Simulation summary

Crystal  Symmetry  Case  observed  Method  Remark  Result
(110) zinc monoselenide surface  -  film 11.9 angstroms in thickness  surface energy = 0.6 J/m² ((110) face, fracture energy, fracture experiments)  DFT-PBEsol  -  surface energy γ 0.41 J m-2
RuNiSi2  P4/mmm  (110) surface, 6.2 Å film  -  DFT-PBEsol  -  mean nearest-neighbour distance 2.421 Å; slab thickness between the outermost nuclei 4.232 Å; shortest interatomic distance 2.367 Å
α-lithium metagallate  R-3m  nitrogen replacing oxygen, 1 of 14 replaced  -  DFT-PBEsol  -  total spin moment m_s of the cell 0.999 μB; largest local magnetic moment (spin contribution) 0.457 μB
Ta2NbC3  P-3m1  phosphorus replacing carbon (next to 3 Nb and 3 Ta), 1 of 12 replaced  -  WC  doubtful: it includes the strain energy of another functional's geometry  substitution energy E_sub 1.65 eV
PtNi3Al4  C2/m  iridium replacing platinum, 1 of 4 replaced  -  PET-MAD-S 1.6 (machine-learned potential)  -  substitution energy E_sub -0.02 eV
monoclinic lead(II) chromate  -  -  -  DFT-PBEsol  -  shortest interatomic distance 1.642 Å
boron nitride  P-6m2  two-dimensional structure, N = 2 layers  -  r2SCAN+rVV10  -  electron band mass 0.49 mₑ
Mo3IrCuAl3  P3m1  -  -  DFT-PBEsol  -  unit cell dimension a 4.245 Å; lattice constant c 7.915 Å
(001) lithium hydride surface  Fm-3m  film 22.1 angstroms in thickness  -  DFT (r2SCAN)  -  surface energy γ 0.39 J m-2
CoNi3  P63/mmc  -  CoNi3 (alloy, Fm-3m): ordered moment = 1.9 μB (for Co, neutron diffuse scattering)  WC  -  density of states within about 0.2 eV of the Fermi energy 1.512 states/eV per atom; electron spin polarization in an energy window around E_F -78.35 %; largest local magnetic moment (spin contribution) 1.769 μB
CoPtPd4Ni2  R3m  -  -  WC  -  magnetic moment per atom 0.55 Bohr magnetons per atom
AlB2-type molybdenum diboride  -  sulfur replacing boron, 1 of 16 replaced  -  LAK  -  substitution energy E_sub 3.04 eV